compound & symmetry & case & measured & functional & result \\
\hline
Ba$_{2}$YInTe$_{5}$ & Cmc2$_{1}$, orthorhombic & - & - & rVV10 & ΔE$_{f}$ -1.31 eV/atom \\
delafossite CoPdO2 & R-3m & - & bulk modulus 224 GPa (3-layer polytype, powder, high-pressure XRD to 10 GPa) & r2SCANh, Reuss's bound, as under hydrostatic pressure & bulk modulus B 230 GPa \\
FeOCl (ferric oxychloride) & Pmmn, orthorhombic & - & formation enthalpy -97.65 kcal/mol (298 K) & rev-vdW-DF2 & ΔE$_{f}$ -1.17 eV/atom \\
KGaSnSe$_{4}$ & I222, orthorhombic & - & - & optB88-vdW & lattice parameter a 6.520 Å; cell parameter along the b axis 8.161 Å; unit-cell edge length c 8.173 Å \\
calcite CaCO3 & R-3c & - & shear modulus 32 GPa (calcite), Young's modulus 88.3 GPa (polycrystal, pressed powder compact, 8 um particles, extrapolated to zero porosity, beam bending), Poisson's ratio 0.316 (calcite), C11 144 GPa (calcite), C12 55.41 GPa (calcite, single crystal, 298 K), C13 54.64 GPa (calcite, single crystal, 300 K) & rVV10 & shear modulus of a randomly oriented polycrystal 32.9 GPa; isotropic Young's modulus 87.3 GPa; isotropic Poisson's ratio 0.324; c$_{11}$ 160 GPa; c$_{12}$ 65.8 GPa; c$_{13}$ 61.2 GPa \\
SrMgSnSe4 & Fdd2 & on the r2SCAN+rVV10 structure & - & G0W0 from r2SCAN, plus r2SCAN's shift by spin-orbit coupling & computed minimum direct energy gap 3.34 eV \\
LaSbS$_{2}$Br$_{2}$ & P2$_{1}$/c, monoclinic & - & - & r2SCAN+D4 & computed minimum direct energy gap 2.53 eV \\
FeCr2O4 & Fd-3m & - & bulk modulus 184.8 GPa (normal spinel, literature compression study) & vdW-DF3-opt2 & bulk modulus B 188 GPa \\
FePS$_{3}$ (iron phosphorus trisulfide) & C2/m, monoclinic & on the r2SCAN+rVV10 structure & - & HLE17 & computed E$_{g}$ 1.06 eV \\
CaZn$_{2}$ & Imma, orthorhombic & - & - & DFT (PBE) & mean atomic volume 21.3 Å³ per atom \\
B1 lanthanum monosulfide & - & - & bulk modulus 89 GPa (powder, synchrotron X-ray diffraction in a diamond anvil cell) & DFT (PBE) & bulk modulus B 81 GPa \\
hexagonal WC & P-6m2 & - & a = 2.906, c = 2.837 Å (X-ray diffraction) & optB86b-vdW & lattice parameter a 2.912 Å; unit-cell edge length c 2.842 Å \\